Calculated properties

We ran DFT-PBEsol on Rh5Co8Ni3 (P3m1) and found that its near-Fermi-level density of states (DOS, window half-width ≈ 0.4 eV) is 1.177 states/eV per atom, its electron spin polarization in an energy window around E_F is -28.21 % and its largest on-site spin moment is 1.855 μB.

When ordered In0.75Al0.25Sb (C2) is calculated with DFT-PBEsol, the calculated energy of the lowest unoccupied state relative to the highest occupied state is 0.019 eV.

When Ba3Ru2BiO9 (P-3m1) is calculated with PBEsol+DMFT, the maximum long-time d-shell magnetic moment in the paramagnetic phase is 1.681 μB and the maximum equal-time d-shell moment is 2.204 μB.

We ran AM05 on the (100) surface of Rb2VCl3F (Immm) (4.2 Å film) (remark: not the ground state) and found that its E_vac − E_VBM is 2.36 eV.

When a neutral interstitial hydrogen atom (H_i) in Ag2Cr3TaS8 (P2/m) (supercell size: 28 atoms) is calculated with DFT-r2SCAN (remark: not the ground state), the greatest distance moved by any host atom is 0.005 Å.

We ran DFT-r2SCAN on a beryllium-for-silicon substitution (Be_Si) in alpha-Ti3C2Si (1/8 substitution) and found that its unit-cell edge length a is 3.066 Å, its c lattice constant is 17.68 Å, its ⟨d⟩ from the doped site to its 6 NNs is 2.692 Å and its relative change in volume per atom is -0.110 %.

When a neutral germanium vacancy (V_Ge) (site 13 of 14) in SnGe14C (P3m1) (48-atom simulation cell, with respect to the elemental phases) is calculated with DFT-r2SCAN, the E_f is 1.26 eV.

We ran DD-r²SCANH on a tellurium-for-chlorine substitution (Te_Cl) (4-fold site) in KCl3 (P-1) (1/24 substitution) (remark: doubtful) and found that its calculated widest gap in the density of states around E_F is 3.211 eV.

When the (010) surface of NiCu4Al2 (Cm) (5.4 Å film) is calculated with DFT-r2SCAN, the specific surface energy is 1.79 J/m².

When CsKCuBrCl6 (I-4m2) is calculated with DFT-PBEsol (remark: doubtful), the harmonic mean of the directional hole effective masses is 0.499 m₀.

We ran PET-OMat-S (machine-learned potential) on a magnesium-for-tin substitution (Mg_Sn) in NiAs-type SnCu (1/16 substitution) and found that its substitutional energy is -0.20 eV.

We ran DFT-HSE06 on ZrGeO4 (I4_1/amd) and found that its unit-cell edge length a is 6.701 Å and its c lattice constant is 6.257 Å. Experimentally, it has a = 6.694, c = 6.265 Å (powder, X-ray diffraction).

We ran CAM-B3LYP on Li2MnSnSe4 (I-4) and found that its calculated widest gap in the density of states around E_F is 5.141 eV, its calculated energy of the lowest unoccupied state relative to the highest occupied state is 5.141 eV and its largest on-site spin moment is 4.503 μB. In experiments on Li2MnSnSe4 (orthorhombic), the band gap is 2.03 eV.

We ran DFT-PBEsol on a neutral sulfur vacancy (V_S) in LaYS2 (R-3m) (28-atom simulation cell, with respect to the elemental phases) and found that its E_f is 4.65 eV.

When the (100) surface of LaGe (Cmcm) (4.5 Å film) is calculated with DFT-PBEsol, the WF is 2.99 eV.

When Ti5Ru6Al (Immm) is calculated with DFT-HSE06, the near-Fermi-level density of states (DOS, window half-width ≈ 0.4 eV) is 0.225 states/eV per atom.

We ran sX-LDA on NpSeO5 (P21/m) and found that its total magnetic moment per atom is 0.14 μB per atom.

When Sb2Te2SeS (P-1) is calculated with PBEsol+D3 (remark: doubtful: it includes the strain energy of another functional's geometry), the alloy formation enthalpy from the C2/m parent compounds SbTeSe and SbTeS is 4.349 meV atom⁻¹.

When a neutral rhodium antisite on the tellurium site (Rh_Te) (site 1 of 3) in Rh3PtTe8 (C2/m) (supercell size: 36 atoms) is calculated with DFT-PBEsol, the near-Fermi-level density of states (DOS, window half-width ≈ 0.4 eV) is 0.551 states/eV per atom.

We ran BEEF-vdW on the neutral tellurium self-interstitial (Te_i) in Y6Sb2As3Te (P-1) (36-atom simulation cell, with respect to the elemental phases) (remark: doubtful: it includes the strain energy of another functional's geometry) and found that its E_f is 3.21 eV.

When the (110) surface of VCo2Ga3 (P4/mmm) (7.9 Å film) is calculated with DFT (LDA), the WF is 4.85 eV.

We ran DFT-PBEsol on NbCoCu (Amm2) and found that its near-Fermi-level density of states (DOS, window half-width ≈ 0.4 eV) is 1.258 states/eV per atom, its electron spin polarization in an energy window around E_F is -4.09 % and its largest on-site spin moment is 0.670 μB.

We ran TASK on a neutral tin antisite on the thallium site (Sn_Tl) in TlSnCl3 (R3c) (supercell size: 30 atoms) and found that its total magnetization of the cell is 1 μB and its largest on-site spin moment is 0.365 μB.

When a lead-for-germanium substitution (Pb_Ge) (site 1 of 3) in HfCo6Ge4Si2 (P312) (1/12 substitution) is calculated with DFT-PBEsol (remark: doubtful: the cells may differ in a second way, such as a distortion that only some of them made, so their differences needn't come from the stated change), the near-Fermi-level density of states (DOS, window half-width ≈ 0.4 eV) is 0.667 states/eV per atom.

When a nitrogen-for-sulfur substitution (N_S) (site 3 of 7) in a sheet of ordered WS1.4Se0.6 (1/14 substitution) is calculated with DFT-PBEsol (remark: doubtful), the total magnetization of the cell is 0.333 μB and the largest on-site spin moment is 0.062 μB.

We ran DFT-HSE06 on CdZnSeTe (Cc) and found that its smallest interatomic separation is 2.488 Å.

We ran DFT-HSE06 on Cu10Sn5Te13I2 (P1) (small pair separation) (remark: doubtful: it includes the strain energy of another functional's geometry) and found that its energy of the pair relative to the two isolated defects is -0.005 eV.

We ran DFT-PBEsol on the (100) ordered Zr0.5Ti0.5Si surface (Pmn2_1) (slab thickness = 7.4 Å) and found that its specific surface energy is 2.08 J/m².

When a neutral Zn-on-Sn antisite (site 2 of 2) in Cd3ZnSn2O8 (Pm) (28-atom cell) is calculated with optB88-vdW, the total magnetization of the cell is 0.000 μB and the largest on-site spin moment is 0.000 μB.

When the (001) ZrSi2O6 surface (C2/c) (slab thickness = 10.2 Å) is calculated with r²SCAN+rVV10, the EA is 2.63 eV.

We ran DFT-HSE06 on Te substituting for S in Cs4SSe (R-3m) (1 in 4) (remark: doubtful: it includes the strain energy of another functional's geometry) and found that its substitutional energy is -0.05 eV.

When a neutral bismuth antisite on the silver site (Bi_Ag) (4-fold site) in Ba2YAg3Bi4 (P-4m2) (30-atom simulation cell, with respect to the elemental phases) is calculated with TM (remark: doubtful: it includes the strain energy of another functional's geometry), the E_f is -0.43 eV.